Calculated properties

With DFT-PBEsol, we obtain for Rh2ZnMg in P4/mmm (remark: without LO-TO splitting) a highest phonon wavenumber at q = 0 (without LO–TO splitting) of 311 1/cm.
With PET-OMat-S (machine-learned potential), we obtain for Ba2Au2CoO2Se2 in I4/mmm (on the lattice of Ba2Ag2CoO2Se2) (remark: without LO-TO splitting) a highest phonon wavenumber at q = 0 (without LO–TO splitting) of 350 1/cm.
With HSE12, we obtain for Mo3Ir in Pm-3n (-2% uniaxial strain along [111]) (remark: without LO-TO splitting) a highest phonon wavenumber at q = 0 (without LO–TO splitting) of 231 1/cm.
With PET-OMAD-S (machine-learned potential), we obtain for Au2ZnAsS4 in I-42m (remark: without LO-TO splitting) a highest phonon wavenumber at q = 0 (without LO–TO splitting) of 286 1/cm.
With DFT-PBEsol, we obtain for CdHgZn3Se5 in R3m (remark: without LO-TO splitting) a highest phonon wavenumber at q = 0 (without LO–TO splitting) of 232 1/cm.
With DFT-PBEsol, we obtain for CsCl-type BaTe (remark: without LO-TO splitting) a highest phonon wavenumber at q = 0 (without LO–TO splitting) of 72 1/cm.
With PET-OMAD-S (machine-learned potential), we obtain for MgZn4S5 in I-4 (remark: without LO-TO splitting) a highest phonon wavenumber at q = 0 (without LO–TO splitting) of 358 1/cm.
With DFT-HSE06, we obtain for Cd2OS in P3m1 (at p = 1 GPa) (remark: without LO-TO splitting) a highest phonon wavenumber at q = 0 (without LO–TO splitting) of 429 1/cm.
With DFT-HSE06, we obtain for CoPS in Pmn2_1 (+2% uniaxial deformation along [100], cell otherwise fixed) (remark: without LO-TO splitting) a highest phonon wavenumber at q = 0 (without LO–TO splitting) of 497 1/cm.
Calculations on AgAlO2 in P63/mmc with PET-OMAD-S (machine-learned potential) (remark: without LO-TO splitting) yield a highest phonon wavenumber at q = 0 (without LO–TO splitting) of 761 1/cm. Experiment gives AgAlO2 (3-layer polytype, R-3m) a highest zone-centre phonon of 711 cm⁻¹ (powder, Raman).
Calculations on Pb4SnTe5 in Immm with PET-OMAD-S (machine-learned potential) (remark: without LO-TO splitting) yield a highest phonon wavenumber at q = 0 (without LO–TO splitting) of 111 1/cm.
Calculations on YLaSi2 in Pmc2_1 with DFT-PBEsol (remark: without LO-TO splitting) yield a highest phonon wavenumber at q = 0 (without LO–TO splitting) of 336 1/cm.